Computed values

formula; symmetry; system; theory; remark; calculated direct band gap [eV]; experiment
corundum-type Co₄Nb₂O₉; -; -; r2SCANh; -; 2.56; -
Mg₁₀Si₃O₁₄(OH)₄; #34; -; r2SCAN0; -; 8.59; -
body-centered cubic silver orthophosphate; -; at the r²SCAN equilibrium geometry; CAM-B3LYP; -; 5.14; -
beta-silver iodide; -; after r2SCAN+rVV10 structural relaxation; HISS; -; 2.96; band gap 2.8 eV
thorium(IV) nitride (Th₃N₄); #166; -; LAK; -; 2.43; -
FeSi-type OsSi; P213; on the r2SCAN structure; G₀W₀@HSE06; -; 0.98; band gap 0.34 eV (direct)
manganese phosphorus trisulfide (MnPS₃); #12; after r2SCAN+rVV10 structural relaxation; r2SCANh; -; 2.85; band gap 3.0 eV (monoclinic)
cadmium telluromolybdate (CdMoTeO₆); #113; -; SCAN; -; 3.55; band gap 3.59 eV (tetragonal)
Na2Ti6O13; C2/m; on the r2SCAN structure; DD-r2SCANH; -; 5.33; band gap 3.5 eV (powder)
rock-salt MgS; Fm-3m; -; HSEsol; -; 4.91; -
Sr₂Si₅N₈; #31; -; BEEF-vdW; -; 3.35; optical gap 4.68 eV (at an unstated temperature, by diffuse reflection, on a powder)
Ba3Er2P4S16; Pbcn; on the r2SCAN structure; HSE; 4f levels left out; 3.43; -
cesium dysprosium cadmium selenide (CsDyCdSe₃); #63; -; B3LYP; 4f levels left out; 3.27; band gap 2.51 eV (single crystal, (001) face)
sodium indium telluride (NaInTe₂); #140; after r2SCAN+rVV10 structural relaxation; an optimally tuned hybrid with spin-orbit coupling; -; 1.80; -
cesium silver antimony chloride double perovskite; -; -; r²SCAN; -; 2.68; -
Li2O; Fm-3m; on the r2SCAN structure; mBJ; -; 7.84; -
B1 lithium hydride; -; at the r²SCAN equilibrium geometry; PBE0; -; 4.64; -
orthorhombic palladium diselenide; -; -; r²SCAN; -; 0.92; -
CZTS (Cu₂ZnSnS₄); #82; -; revPBE+D3; -; 0.26; -
BaCu₂GeS₄; #152; at the r²SCAN equilibrium geometry; HLE17; -; 1.65; band gap 2.47 eV (powder)
h-lutetium manganite; #185; -; HSE06+D3; -; 2.72; LuMnO3 (P63cm): smallest direct gap 1.5 eV (film, direct Tauc plot)
alpha-tellurium dioxide; #92; at the r²SCAN equilibrium geometry; B3LYP; -; 4.66; smallest direct gap 3.79 eV (alpha-TeO2 (paratellurite), powder, diffuse reflectance spectroscopy)
barium gallium tin selenide (Ba₄Ga₄SnSe₁₂); #114; after r2SCAN+rVV10 structural relaxation; an optimally tuned hybrid with spin-orbit coupling; -; 2.96; band gap 2.16 eV (tetragonal)
tantalum(V) nitride (Ta₃N₅); #63; -; HSE; -; 2.49; -
lanthanum zirconium sulfide (La₂ZrS₅); #62; -; BLYP; -; 1.25; -
wolframite-type manganese molybdate; -; -; HSEsol; -; 2.71; -
KY(TeO₃)₂; #62; at the r²SCAN equilibrium geometry; evGW0; -; 5.55; -
Ba₂ZnSi₂O₇; #15; -; B3LYP; -; 6.24; -
K₃CdB₅O₁₀; #14; at the r²SCAN equilibrium geometry; G₀W₀@r2SCAN, plus r2SCAN's shift by spin-orbit coupling; -; 7.16; -
thorium selenide (Th₂Se₅); #60; at the r²SCAN equilibrium geometry; PBE0; -; 1.96; -
cotunnite-type barium bromide; -; -; HSEsol; -; 5.28; -
α-silver gallium oxide; -; -; HSE06+D3; -; 3.59; AgGaO2 (β, cristobalite structure, Pna21): band gap 2.18 eV